| Compound | Symmetry | Case | experiment | Theory | Remark | Result |
|---|---|---|---|---|---|---|
| Ga2TeSe | - | sheet | - | PBE | doubtful | electron affinity 4.4 eV |
| CrVO4-type PVO$_4$ | Cmcm | spins ferromagnetic | PVO4 (Cmcm): volume = 10.65 Å³/atom (diffraction) | PBE | - | volume 11 Å³/atom |
| InTe | P-6m2 | +1.5% biaxial strain in the (0001) plane | - | LDA | - | energy relative to the unstrained cell 2.231 meV/atom; mean in-plane stress, positive in tension 0.768 GPa |
| Mg$_2$GeHfO$_6$ | R3 | - | - | SevenNet-0+D3(BJ) (machine-learned potential) | - | lowest optical phonon at the zone centre (negative if imaginary) 143.4 cm⁻¹ |
| delta-tungsten mononitride | P$\bar{6}$m2 | -1.5% biaxial strain in the (11-20) plane | - | CHGNet 0.3.0 (machine-learned potential) | - | energy relative to the unstrained cell 5.241 meV/atom; mean in-plane stress, positive in tension -5.566 GPa |
| AsGaAl$_2$N$_4$ | P$\bar{4}$2m | - | - | PBEsol | - | volume 12 Å³/atom |
| InGaO3 | R3c | - | - | PBEsol | - | mean electron effective mass 0.18 m_e |
| ZrN (zirconium nitride) | P6$_3$/mmc | -0.5% biaxial strain in the (0001) plane | - | PBE | without LO-TO splitting | highest zone-center phonon frequency 618 cm-1 |
| ScBN2 | P3m1 | - | - | LDA | - | density of states within about 0.2 eV of the Fermi level 0.120 states/eV per atom |
| Sn$_3$SSe$_2$ | P$\bar{3}$m1 | on the lattice of Pb3SSe2 | - | MACE-MPA-0 (machine-learned potential) | - | bulk modulus 33 GPa |
| Li$_6$CoCl$_8$ Suzuki phase | - | - | volume = 17.99 Å³/atom (diffraction) | PBE | - | volume 18 Å³/atom |
| ordered ScIn$_{0.5}$Ga$_{0.5}$Se$_3$ | R3 | +1% biaxial strain in the (0001) plane | - | HSE06 | - | calculated smallest direct gap 1.620 eV |
| ScGaO$_3$ | R3c | -2% uniaxial strain along [0001] | - | GLLB-SC | - | mean electron effective mass 0.49 m_e |
| PtSi$_2$C$_2$Sn | Imm2 | - | - | PBE | - | formation energy 0.0 eV/atom |
| PdAgCu2 | P4/mmm | - | - | PBE | - | lowest optical phonon at the zone centre (negative if imaginary) 109.0 cm⁻¹ |
| SnGeSiN4 | Pm | - | - | PET-OMat-S+D3(BJ) (machine-learned potential) | - | shear modulus (Hill average) 62.62 GPa; Young's modulus (Hill average) 160.4 GPa; Poisson's ratio (Hill average) 0.281; Vickers hardness (empirical estimate) 9.456 GPa; longitudinal speed of sound in a polycrystal 6.334 km/s; transverse speed of sound in a polycrystal 3.496 km/s |
| B$_2$NP | P3m1 | - | - | HSEsol | - | calculated band gap 1.1 eV |
| MgAu$_4$S$_6$ | R$\bar{3}$m | - | - | PBE | - | density of states within about 0.4 eV of the Fermi level 0.425 states/eV per atom |
| AgNiAsCl | R3m | -1.5% biaxial strain in the (0001) plane | - | vdW-DF-cx | - | density of states within about 0.2 eV of the Fermi level 0.645 states/eV per atom; mean Fermi velocity 2.946 10⁵ m/s; energy relative to the unstrained cell 2.100 meV/atom; mean in-plane stress, positive in tension -1.552 GPa |
| ScBP$_2$ | P3m1 | - | - | LDA | - | density of states at the Fermi level 0.602 states/eV per atom; mean Fermi velocity 2.575 10⁵ m/s |
| TiWCo4 | F-43m | - | - | EAM (force field) | - | volume 13 Å³/atom |
| CoCu | P$\bar{6}$m2 | -0.8% uniaxial strain along [11-20] | - | PBEsol | doubtful | mean transverse strain 0.269 % |
| Cu$_2$InScO$_4$ | P2/m | on the lattice of Cu2InAlO4 | - | PBE0 | - | calculated smallest direct gap 4.001 eV |
| LiAlSn$_2$O$_6$ | R3 | +2.4% biaxial strain in the (0001) plane, other dimensions held | - | HSE06@PBE | - | calculated band gap 3.8 eV |